First-principles data

LDA gives hexagonal LaScZn4 (P6/mmm, No. 191) a DOS near EF (about ±0.2 eV) of 0.994 states/eV per atom.
Measurements on unstrained ZnS (F-43m) find a highest zone-centre phonon of 277 cm⁻¹ (Raman scattering at room temperature). PBEsol gives rhombohedral zinc sulfide (R3m, No. 160) ((0001) plane strained biaxially by +4.5%) (remark: without LO-TO splitting) a highest Γ-point phonon frequency of 325 1/cm.
PBEsol gives orthorhombic germanium dioxide (Fddd, No. 70) a maximum phonon frequency at Γ (simulation cell) of 797.6 1/cm.
r²SCAN predicts that cubic ZrPtZnIn (F-43m, No. 216) has a theoretical energy gap of 0.00 eV.
HSE06 gives tetragonal KAgAl2S4 (I-42m, No. 121) an electron band mass of 0.29 m_e.
DD-r²SCANH gives tetragonal RbKMgCl4 (I4mm, No. 107) a theoretical minimum vertical band gap of 8.757 eV.
r²SCAN+D3(BJ) gives GeBiTe3 (R-3) a hole effective mass (harmonic mean over directions) of 0.520 m_e.
r²SCAN gives rhombohedral Hf2ZrN2 (R-3m, No. 166) a theoretical energy gap of 0.00 eV.
In experiments on ZnSiP2 (I-42d), the formation enthalpy is -123.9 kJ/mol. r²SCAN+SOC predicts that chalcopyrite zinc silicon phosphide has an E_form of -0.40 eV per atom.
PET-OMAD-S (machine-learned potential) gives tetragonal Cd2HfZn3 (P4/mmm, No. 123) (fixed Mg2HfZn3 cell) (remark: without LO-TO splitting) a highest Γ-point phonon frequency of 169 1/cm.
GAM gives tetragonal LaCoGa5 (P4/mmm, No. 123) a DOS near EF (about ±0.2 eV) of 0.370 states/eV per atom.
r²SCAN+SOC gives monoclinic K2SrCd2S4 (C2/m, No. 12) an E_form of -1.38 eV per atom.
LDA predicts that antiperovskite Co3CuN has a net magnetization of 0.74 μ_B/atom.
PBEsol+DMFT gives epsilon-iron a largest long-lived d-shell local moment in the paramagnetic state of 0.314 Bohr magnetons, a largest instantaneous d-shell magnetic moment of 1.847 Bohr magnetons and a mass enhancement m*/m of 1.528.
In experiments on unstrained Bi2Te3 (R-3m), the volume is 33.87 Å³/atom (diffraction). rev-vdW-DF2 predicts that rhombohedral Bi2Te3 (R-3m) (+1.5% uniaxial strain along [11-20]) has a volume per atom of 36.2 Å^3/atom.
r²SCAN gives tetragonal BaHfPb2O6 (P4mm, No. 99) (remark: without LO-TO splitting) a highest Γ-point phonon frequency of 701 1/cm.
PBEsol on HSE06 bands + spin-orbit coupling gives rhombohedral Ba2AgAs (R3m, No. 160) an electron mobility (directional average, 300 K) of 105.0 cm2/V·s, an electron mobility in the ab plane at 300 K of 112.2 cm2/V·s and a c-axis electron mobility at 300 K of 90.47 cm2/V·s.
r²SCAN gives triclinic ordered Mg0.2Zn0.4Cd0.4Te (P1, No. 1) an E_form of -0.66 eV per atom.
PBEsol gives orthorhombic Sr2NiP (Amm2, No. 38) (remark: without LO-TO splitting) a highest Γ-point phonon frequency of 332 1/cm.
PBEsol predicts that rhombohedral HfZrVN2 (R3m, No. 160) has a DOS near EF (about ±0.2 eV) of 0.458 states/eV per atom, a Hill shear modulus of 129.6 GPa, a Hill-averaged Young's modulus of 327.2 GPa, an elastic constant C11 of 424.5 GPa, an elastic constant C12 of 110.6 GPa and an elastic constant C13 of 147.2 GPa.
optB88-vdW gives tetragonal MgYScPt2 (I-4m2, No. 119) ((001) plane strained biaxially by +1.5%) a DOS near EF (about ±0.2 eV) of 0.752 states/eV per atom.
BEEF-vdW predicts that monoclinic TiTaNb2W4 (C2/m, No. 12) has a DOS near EF (about ±0.2 eV) of 1.034 states/eV per atom.
r²SCAN predicts that monoclinic Ge3Se2Te (P2_1/m, No. 11) has a hole effective mass (harmonic mean over directions) of 0.119 m_e.
PET-OMat-S (machine-learned potential) gives Mg3Co2Cu (Cmmm) a bulk modulus K of 84 GPa.